{"formula": "V2AlS", "sg": "P63/mmc", "case": "no spin", "xc": "r2SCAN", "theoretical electronic band gap [eV]": 0.00}
{"formula": "cubic C7 Zr8", "sg": "Fm-3m", "xc": "r2SCAN", "magnetic moment [μB/atom]": 0.00}
{"formula": "cubic Au6 Cs12 Sn1", "sg": "Im-3", "xc": "r2SCAN", "theoretical density [g/cc]": 4.79, "energy above the convex hull of competing phases [meV/atom]": 39, "cohesive energy E_c [eV atom⁻¹]": 1.93, "total DOS at the Fermi energy [per eV per atom]": 0.17}
{"formula": "rhombohedral Ho1 Sb1 Te3", "sg": "R3m", "xc": "r2SCAN+D4", "volume [A^3/atom]": 33.4}
{"formula": "Hf2AlN MAX phase", "sg": "P63/mmc", "case": "dilute Si solute", "xc": "LDA", "heat of solution of silicon on the nitrogen sublattice [eV]": 1.48, "N-site substitutional solution enthalpy of Si at solute saturation [eV]": 3.13, "misfit volume of substitutional silicon on the nitrogen sublattice [Å3]": 14.6}
{"formula": "tetragonal Ag2 Ga1 Te4 Tl1", "sg": "I-4", "case": "(123) surface", "xc": "r2SCAN+rVV10", "remark": "may be polar", "γ_surf [J m⁻²]": 0.44}
{"formula": "β-NbPt3", "case": "(001) surface", "xc": "r2SCAN", "work function Φ [eV]": 5.03}
{"formula": "chalcopyrite CuAlSe2", "sg": "I-42d", "xc": "r2SCAN", "area fraction of {001} facets in the Wulff shape [%]": 0.0}
{"formula": "BaSr4Au2O8", "sg": "I4/mmm", "case": "ion: Cu, by: interstitial, directions: 1", "xc": "a search for hops corrected in HSE06 (with a learned potential, which alone relaxed some or all structures)", "E_m (Cu_i, lowest-barrier path, HSE06) [eV]": 1.195}
{"formula": "hexagonal Mg15 Th1", "sg": "P-6m2", "case": "Fe_i center", "xc": "r2SCAN", "remark": "for that concentration alone, with the framework broken", "binding energy (BE) of one additional Fe atom [eV]": -1.39}
{"formula": "cubic Cu3 Fe1 Se4", "sg": "P-43m", "case": "(211) surface", "xc": "r2SCAN", "γ_surf [J m⁻²]": 0.49}
{"formula": "melilite-type barium magnesium disilicate", "xc": "DD-r2SCANH with spin-orbit coupling", "theoretical electronic band gap [eV]": 8.21, "experiment": "Ba2MgSi2O7 (phase not stated): band gap = 7.44 eV (approximate, host of Eu-doped phosphor, photoluminescence excitation)"}
{"formula": "cubic thorium monosulfide (ThS)", "sg": "Fm-3m", "xc": "r2SCAN", "volume [A^3/atom]": 23.4, "experiment": "volume = 22.93 Å³/atom (diffraction)"}
{"formula": "tetragonal In3 S6 Sc1", "sg": "I4_1/amd", "xc": "r2SCAN+rVV10", "volume [A^3/atom]": 23.4}
{"formula": "monoclinic As3 Mg2 P1 Sn2", "sg": "C2", "case": "H_i center", "xc": "r2SCAN+rVV10", "remark": "may include the filling of a band", "binding energy (BE) of one additional H atom [eV]": -1.41}
{"formula": "tetragonal C4 Mo1 Ta4", "sg": "I4/m", "xc": "r2SCAN", "bulk modulus [GPa]": 292}
{"formula": "hexagonal Ca1 Cu5", "sg": "P6/mmm", "xc": "r2SCAN", "G [GPa]": 45, "E-modulus [GPa]": 117}
{"formula": "triclinic Ag1 P15", "sg": "P-1", "case": "Ir_P center", "xc": "the study of a defect (r2SCAN+rVV10, along one configuration coordinate)", "full width at half-maximum (FWHM) of the defect-related PL band at room temperature [eV]": 0.18, "Huang-Rhys factor of the defect": 3.8}
{"formula": "monoclinic Ga2 Rb2 Se3", "sg": "C2/m", "xc": "HSE06", "theoretical minimum direct band gap [eV]": 2.01}
{"formula": "LaRhGe3", "sg": "I4mm", "case": "(112) surface", "xc": "r2SCAN", "γ_surf [J m⁻²]": 1.05}
{"formula": "orthorhombic Ba1 Pd2 Zn3", "sg": "Cmcm", "xc": "RPBE", "remark": "+0.11 eV on another face", "H adsorption energy (RPBE) [eV]": -0.25}
{"formula": "orthorhombic Dy4 Ge1 Ni3", "sg": "Pmm2", "case": "(001) surface", "xc": "r2SCAN", "adsorption energy of the undissociated NH3 molecule with the r²SCAN meta-GGA [eV]": -0.82}
{"formula": "Ag2HgSe2", "sg": "C2/m", "xc": "r2SCAN+rVV10", "bulk modulus [GPa]": 30}
{"formula": "orthorhombic Ge1 K1 N1 O1", "sg": "Pca2_1", "xc": "r2SCAN", "depth of the in-gap state of the self-trapped hole [eV]": 1.25, "hole self-trapping energy [eV]": 0.41}
{"formula": "1T-titanium disulfide", "sg": "P-3m1", "xc": "r2SCAN+D4", "theoretical density [g/cc]": 3.18, "energy above the convex hull of competing phases [meV/atom]": -28, "experiment": "density = 3.24 g/cm³"}
{"formula": "monoclinic S4 Se4 V5", "sg": "C2/m", "xc": "r2SCAN+rVV10", "magnetic moment [μB/atom]": 0.69}
{"formula": "monoclinic barium bromate (Ba(BrO3)2)", "sg": "C2/c", "case": "(010) surface", "xc": "r2SCAN", "γ_surf [J m⁻²]": 0.28}
{"formula": "ScSnTe3", "sg": "P21/m", "xc": "r2SCAN", "G [GPa]": 10, "E-modulus [GPa]": 26}
{"formula": "Ni7Zn6Ge2", "sg": "Fd-3m", "xc": "r2SCAN", "theoretical density [g/cc]": 8.58, "energy above the convex hull of competing phases [meV/atom]": 22, "cohesive energy E_c [eV atom⁻¹]": 3.51, "total DOS at the Fermi energy [per eV per atom]": 0.41, "experiment": "density = 8.35 g/cm³ (filled Ni2Ti type, X-ray density, X-ray diffraction)"}
{"formula": "ScZrPt", "sg": "Pnma", "xc": "r2SCAN", "theoretical density [g/cc]": 8.99, "cohesive energy E_c [eV atom⁻¹]": 6.07, "total DOS at the Fermi energy [per eV per atom]": 0.853}
{"formula": "Sc4HfN4", "sg": "R-3m", "case": "(10-14) surface", "xc": "r2SCAN", "γ_surf [J m⁻²]": 1.87}
{"formula": "InZr3N2", "sg": "P63/mmc", "xc": "r2SCAN", "elongation of the crystal's equilibrium form": 1.2, "flatness of the Wulff polyhedron": 1, "largest {hkl} Wulff area fraction [%]": 49, "surface energy weighted by Wulff facet area fractions [J m⁻²]": 1.66, "E_f of a 5 nm nanoparticle [eV atom⁻¹]": -1.236, "ECS sphericity": 0.94}